HSE06 hybrid DFT gives a sheet of MoS2 (+1% uniaxial strain along a shortest lattice vector) a calculated lowest direct band-gap energy E_dir of 2.098 eV.

GGA-PBEsol gives rhombohedral CuZn in R3̄m ((0001) plane strained biaxially by +1.5%) an atomic volume of 12.6 Å^3/atom. In experiments on unstrained CuZn (Pm-3m), the volume is 12.77 Å³/atom (diffraction).

GGA-PBE gives 413 MAX phase Ti₄AlN₃ (+2.4% [112̄0] uniaxial strain) a lattice constant c of 23.35 Å, a density of 4.681 g/cc, an average nearest-neighbor distance of 2.180 Å, a d_min(Al–first shell) of 2.840 Å, a largest Al–ligand distance in the first coordination shell of 3.067 Å and a ⟨ε_⊥⟩ of -0.497 %. Experimentally, unstrained Ti4AlN3 (413 MAX phase, P63/mmc) has a density of 4.7 g/cm³. Experimentally, unstrained Ti4AlN3 (hexagonal, P63/mmc) has c = 23.372 Å.

GGA-PBE predicts that tetragonal LuPb₂ in I4/mmm has an atomic volume of 28.9 Å^3/atom. In experiments on LuPb2 (I4/mmm), the volume is 30.03 Å³/atom (diffraction).

GGA-PBEsol gives tetragonal HfZrSi₂O₈ in I4̄m2 (-0.8% [100] uniaxial strain) (remark: doubtful) a CBM effective mass of 1.83 m_0.

GGA-PBEsol gives gamma-copper(I) bromide in F4̄3m ((111) plane strained biaxially by +2%) a lowest Γ-point phonon frequency excluding acoustic modes (imaginary reported as negative) of 136.8 cm⁻¹.

GGA-PBEsol predicts that tetragonal V₂Al₅ in P4/mbm (ε = +1% along [100], all other strain components zero) has an average nearest-neighbor distance of 2.674 Å, a d_min(Al–first shell) of 2.652 Å and a largest Al–ligand distance in the first coordination shell of 2.938 Å.

GGA-PBEsol gives tetragonal Zr₂GeSiO₈ in I4̄ an atomic volume of 10.1 Å^3/atom.

MACE-MPA-0 (machine-learned potential) predicts that monoclinic TaZrTi₂Si₄ in Pm has a lowest Γ-point phonon frequency excluding acoustic modes (imaginary reported as negative) of 108.8 cm⁻¹.

r2SCAN meta-GGA predicts that CaPb3 in Pm-3m (remark: without LO-TO splitting) has a top zone-centre optical mode of 150 cm⁻¹.

GGA-PBE predicts that hexagonal Ba₂Mn₂Sb₂O in P6₃/mmc (in the Ba₂Mn₂Bi₂O lattice) has a calculated energy gap of 0.00 eV. As measured, unstrained Ba2Mn2Sb2O (P63/mmc) has a band gap of 0.61 eV (single crystal, transport gap).

GFN1-xTB (tight binding) predicts that monoclinic ZrSi₅N₈ in Pm (remark: without LO-TO splitting) has a top zone-centre optical mode of 948 cm⁻¹.

GGA-PBEsol gives orthorhombic SrCu₂TiSe₄ in Ama2 a formation energy of -0.92 eV per atom.

GGA-PBE predicts that tetragonal ZrNbC₂ in P4/mmm has a density of 7.148 g/cc, an average nearest-neighbor distance of 2.285 Å, an a-axis lattice constant of 3.252 Å, a lattice constant c of 4.571 Å and an average distance from the Zr site to its 6 nearest neighbors of 2.295 Å.

DFT-LDA predicts that cubic GaHg in P2₁3 (+1% [001] uniaxial strain) has a mean density of states in a window of roughly ±0.2 eV centred on E_F of 0.447 states/eV per atom.

GGA-PBEsol predicts that trigonal In₂Ga₂PSb₃ in P3m1 has a formation energy of -0.10 eV per atom.

vdW-DF-cx gives wurtzite SiGe in P6₃mc a lowest Γ-point phonon frequency excluding acoustic modes (imaginary reported as negative) of 63.78 cm⁻¹.

r2SCAN meta-GGA gives rock-salt chromium nitride (remark: not the ground state) a net spin moment of 1.47 Bohr magnetons per atom.

revTPSS predicts that CoPtNi in P3m1 has a mean density of states in a window of roughly ±0.2 eV centred on E_F of 1.092 states/eV per atom, a mean Fermi velocity ⟨v_F⟩ of 3.492 10⁵ m/s, a spin polarization P close to the Fermi level of -68.74 % and a highest spin magnetic moment among all atomic sites of 1.851 μ_B.

GGA-PBE predicts that Ge3Si5 in R3m has an atomic volume of 21.6 Å^3/atom.

GGA-PBE gives tetragonal Rh₂Cu in I4/mcm (under biaxial strain of +1.5% in the (100) plane, other dimensions fixed) an average nearest-neighbor distance of 2.472 Å, a d_min(Cu–first shell) of 2.325 Å and a largest Cu–ligand distance in the first coordination shell of 2.596 Å.

PET-OMat-S (machine-learned potential) predicts that TaRuAgCo in Pmmm has a VRH shear modulus G of 103.8 GPa, a Young's modulus (Voigt–Reuss–Hill average) of 265.7 GPa, an isotropic Poisson ratio (VRH) of 0.280, a longitudinal wave velocity of the polycrystalline aggregate of 5.168 km/s, a transverse elastic wave velocity in the polycrystal of 2.856 km/s and a θ_D from the mean sound velocity of 387.2 K.

GGA-PBE gives PbSb2O6-type calcium metaantimonate a lowest Γ-point phonon frequency excluding acoustic modes (imaginary reported as negative) of 136.9 cm⁻¹, an average high-frequency dielectric constant of 3.587, a direction-averaged n(0) of 1.894 and a Δn (n_e − n_o) of -0.202.

DFT-LDA predicts that cubic potassium cadmium fluoride has a formation energy of -2.55 eV per atom.